EuIr2Ge2 in I4/mmm by MS-PBEl (remark: doubtful: it includes the strain energy of another functional's geometry) -> E_f -0.74 eV atom⁻¹
Y2CoPtC in P4/mmm by rSCAN -> volume 17.5 Å3/atom
cotunnite hafnium dioxide by DFT-HSE06 -> volume 9.9 Å3/atom; vs experiment: HfO2 (P21/c): volume 11.53 Å³/atom (diffraction)
Cu₃Ni in Cmmm, #65 by DFT-PBEsol -> volume 11.0 Å3/atom
ZnIrBa₂N in P4/mmm, #123 by r²SCAN+SOC -> average DOS within approximately ±0.2 eV of the Fermi level 0.432 states/eV per atom
SnZn₂AuSr in I4mm, #107 by r²SCAN+SOC -> E_f -0.50 eV atom⁻¹
InCuPtMg in F4̄3m, #216 by rSCAN -> theoretical band gap 0.00 eV
Bi₂SnPd in Cmmm, #65, in the PdSnSb₂ lattice by DFT-HSE06 -> average DOS within approximately ±0.2 eV of the Fermi level 0.462 states/eV per atom
CuAg₂SbTe₄ in I4̄2m, #121 by PBEsol+D3(BJ) -> average DOS within approximately ±0.2 eV of the Fermi level 0.444 states/eV per atom
Rb2Ca2SbBi in P4mm by SCAN (remark: doubtful) -> hole eff. mass (directional harmonic avg.) 2.567 m₀
Cu₂PdTi in Pmmn, #59 by DFT-PBEsol -> average DOS within approximately ±0.2 eV of the Fermi level 0.623 states/eV per atom, VRH shear modulus G 57.12 GPa, modulus of elasticity (Hill average) 154.4 GPa, Poisson's ratio from the Hill-averaged bulk and shear moduli 0.351, aggregate compressional wave velocity V_P 5.301 km s⁻¹, transverse sound velocity v_t of the polycrystalline aggregate 2.538 km s⁻¹
In2ZrF6 in C2/m, +2% uniaxial strain along [100] by PET-MAD-S 1.6 (machine-learned potential) -> volume 19.6 Å3/atom